Computed values

[GFN1-xTB (tight binding)] MoWSe4 (Pmmn), neutral tungsten antisite on the molybdenum site (WMo), supercell of 24 atoms (remark: doubtful: it relaxed to a cell whose proportions differ from the given one's by over 8%): theoretical largest energy gap near the Fermi level = 1.260 eV, theoretical electronic gap between occupied and empty levels = 1.260 eV; vs lab value: Mo0.5W0.5Se2 (monolayer, P63/mmc): optical gap = 1.57 eV (monolayer, 300 K, photoluminescence)
[LDA] Pb2SSe (110) surface (P4mm), 9.2-Å-thick slab (remark: doubtful: it includes the strain energy of another functional's geometry): surface energy σ = 0.4 J/m2
[MACE-MPA-0 (machine-learned potential)] NbTaLi2O6 (11-20) surface (R-3), 10.4-Å-thick slab (remark: doubtful: the cells may differ in a second way, such as a distortion that only some of them made, so their differences needn't come from the stated change): surface energy σ = 0.9 J/m2
[GGA-PBE] Mg6AuPt (P-6m2): K0 = 66 GPa
[GGA-PBE] orthorhombic perovskite ZrSrO3 (001) surface (Pnma), 11.7-Å-thick slab: conduction band minimum below the vacuum level = 2.0 eV
[LDA] InGaSSe (P3m1), sheet, 1 layer: ionization potential = 6.0 eV
[GGA-PBEsol] Mo2WNb (Cmm2): DOS within ~0.2 eV of EF = 0.479 states/eV per atom, average vF = 6.906 10⁵ m/s
[PBE+D3(BJ)] SnGeSi6O16 (Fmmm) (remark: doubtful: it includes the strain energy of another functional's geometry): excess enthalpy over a mechanical mixture of Pmmm GeSi3O8 and Pmmm SnSi3O8 = -1.983 meV per atom
[MACE-MPA-0 (machine-learned potential)] Au4CaSrO8 (I-4): formation enthalpy = -1.2 eV atom⁻¹
[r2SCAN+D3(BJ)] Mo3WS6Se2 (Pmm2), selenium-site bromine (BrSe), 1 out of 4 (remark: doubtful: the moment doesn't fit the electron count, so bands are partly filled on this k-mesh): total magnetic moment per cell = 0.567 μ_B, largest local spin magnetic moment μ_spin = 0.179 μ_B
[HSE] SnHfS2Se2 (P2/m), ultrathin sheet, 1-layer: conduction band minimum below the vacuum level = 6.2 eV
[r²SCAN] Sn2Si4C5Ge (P3m1), neutral silicon vacancy (VSi) (site 1 of 4), vs. pure elements, 36 atoms/cell (remark: doubtful): formation energy E_f = -1.0 eV
[LDA] AlInCu2O4 (C2/m): shortest interatomic distance = 1.815 Å
[GGA-PBE] GeSi3 (R3m), germanium-site aluminum (AlGe), 1 out of 7: unit cell dimension a = 3.908 Å, c = 19.29 Å, avg. dopant–NN distance (4 neighbors) = 2.439 Å, per-atom volume change ΔV/V0 = 0.522 %
[GGA-PBE] LiAlS2 (I-42d): theoretical band gap = 3.6 eV
[GGA-PBEsol] ZnMnCdTe3 (010) surface (Imm2), 6.6-Å-thick slab: largest local spin magnetic moment μ_spin = 4.176 μ_B
[SCAN] Ga6P3Sb2As (Pm): theoretical band gap = 0.3 eV
[WC] cubic SrCl2, chlorine-site selenium (SeCl), dopant: Se, 25%: total magnetic moment per cell = 1 μ_B, largest local spin magnetic moment μ_spin = 0.584 μ_B
[GGA-PBE] Ru2Al3, (001) film, about 7 Å thick, with Co for the outermost Al: DOS within ~0.2 eV of EF = 1.497 states/eV per atom, electron spin polarization in an energy window around EF = -31.05 %, largest local spin magnetic moment μ_spin = 2.148 μ_B
[GGA-PBE] Bi2O2Se (101) surface (I4/mmm), 11.0-Å-thick slab (remark: doubtful: it includes the strain energy of another functional's geometry): surface energy σ = 0.3 J/m2
[GGA-PBEsol] Ru4Cu3Al3 (C2/m), (100) surface, 7.3 Å film: theoretical band gap = 0.0 eV
[SevenNet-l3i5 (machine-learned potential)] TiMoSi2 (Pmn21): GH = 62.91 GPa, Young's modulus (Voigt–Reuss–Hill average) = 168.0 GPa, ν (Hill average) = 0.335, longitudinal sound speed in the polycrystalline material = 6.669 km s⁻¹, polycrystalline shear wave velocity = 3.321 km s⁻¹, elastic-constant Debye temperature TD = 454.4 K
[r²SCAN] SnFe3 (0001) surface (P6_3/mmc), 8.5-Å-thick slab: net magnetization = 2.0 μ_B/atom
[GGA-PBE] VZrH4 (R-3m): DOS within ~0.4 eV of EF = 0.461 states/eV per atom, electron spin polarization in an energy window around EF = 8.47 %
[GGA-PBEsol] CsCl-type CoSi, cobalt-site platinum (PtCo), dopant: Pt, 12.5%: unit cell dimension a = 2.798 Å, avg. dopant–NN distance (8 neighbors) = 2.510 Å, per-atom volume change ΔV/V0 = 4.971 %
[GGA-PBE] ZrHfO4 (001) surface (P2_1/c), 10.8-Å-thick slab: surface energy σ = 1.3 J/m2
[GGA-PBEsol] SnSi5N8 (Pm), nitrogen-site oxygen (ON) (site 4 of 8), dopant: O, 4.17%: total magnetic moment per cell = 1 μ_B, largest local spin magnetic moment μ_spin = 0.242 μ_B
[r²SCAN] Al3Cu (P4/mmm), aluminum-site tin (SnAl) (next to 12 Al), 1 out of 24: unit cell dimension a = 2.802 Å, c = 7.582 Å, avg. dopant–NN distance (12 neighbors) = 2.926 Å, per-atom volume change ΔV/V0 = 2.063 %
[MACE-MPA-0+D3(BJ) (machine-learned potential)] Ga2SeS (P-3m1), ultrathin sheet, number of layers: 3: cleavage energy = 0.3 J/m2
[PBE+D3(BJ)] 3R-MoSe2 (R3m), ultrathin sheet, number of layers: 2: CBM effective mass = 0.69 mₑ
[GGA-PBEsol] GaInZnO4 (R3m), neutral gallium antisite on the zinc site (GaZn), supercell of 28 atoms: average nearest-neighbor outward relaxation at the defect site = -0.094 Å, largest displacement of a host atom = 0.098 Å
[LDA] Sn2CdCl6 (P-31m): formation enthalpy = -1.1 eV atom⁻¹